[HSE06] HfAuIn (F-43m): calculated band gap = 0.62 eV
[r2SCAN] GaAlBAs3 (No. 156), +3% (0001) biaxial strain: volume = 20.8 Å³ per atom
[LDA] TiNi2 (No. 63), under uniaxial strain of +2% in the [010] direction, other dimensions fixed (remark: doubtful: the average over energy may be far from the value at the Fermi level itself, and can even change the other way): density of states within about 0.2 eV of the Fermi level = 0.907 states/eV per atom
[PET-OMAD-S (machine-learned potential)] marcasite FeS2 (Pnnm): shear modulus (Hill average) = 126.6 GPa, Young's modulus (Hill average) = 301.7 GPa, Poisson's ratio (Hill average) = 0.192, longitudinal speed of sound in a polycrystal = 8.060 km/s, transverse speed of sound in a polycrystal = 4.977 km/s, elastic Debye temperature = 695.2 K; vs measured: FeS2 (phase not stated): Debye temperature = 630 K (from measurements near half the Debye temperature); FeS2 (pyrite, Pa-3): shear modulus = 125.7 GPa (298 K, Voigt-Reuss-Hill average), Young's modulus = 286.8 GPa (298 K, average value), Poisson's ratio = 0.137, longitudinal speed of sound = 7910 m/s, transverse speed of sound = 5.18 km/s
[LDA] ReAlSi (I4mm): volume = 13.2 Å³ per atom
[TM] BaAg2SiSe4 (No. 23): calculated band gap = 0.52 eV; vs measured: BaAg2SiSe4 (tetragonal, I-42m): band gap = 1.83 eV
[LDA] Mg2Ga2PN (No. 74): volume = 16.0 Å³ per atom
[HSE06] YInSc2Ga2N6 (Cm): transverse speed of sound in a polycrystal = 3.746 km/s, elastic Debye temperature = 535.9 K
[LDA] HfO2 (No. 137), +3% axial strain in the [001] direction: calculated smallest direct gap = 4.638 eV; vs measured: unstrained HfO2 (phase not stated): smallest direct gap = 5.9 eV
[r2SCAN] Au2AsPO8 (No. 5): static dielectric constant = 5.9
[r²SCAN+D3(BJ)] Sn2O3 (C2/m), -1% biaxial strain in the (001) plane: lowest optical phonon at the zone centre (negative if imaginary) = 67.93 cm⁻¹
[MACE-MPA-0 (machine-learned potential)] wurtzite InP (No. 186), -2.4% axial strain in the [11-20] direction (remark: without LO-TO splitting): highest zone-center phonon = 320 cm⁻¹; vs measured: InP (F-43m): highest zone-centre phonon = 304 cm⁻¹ (at room temperature, by Raman scattering, on a single crystal)
[r2SCAN] TiAl3-type VPd3: lowest optical phonon at the zone centre (negative if imaginary) = 143.0 cm⁻¹
[HSE12] YAlCO (No. 166): electron effective mass = 0.40 electron masses
[HSE06] CuInSnTe3Se (No. 1): density = 5.663 g/cm³, mean distance to the nearest neighbour = 2.582 Å, lattice constant a = 6.046 Å, lattice constant b = 6.052 Å, lattice constant c = 7.380 Å, mean distance from the Cu site to its 4 nearest neighbours = 2.596 Å
[PBEsol] Cd2Zr3O8 (No. 12), -0.8% axial strain in the [001] direction: volume = 14.0 Å³ per atom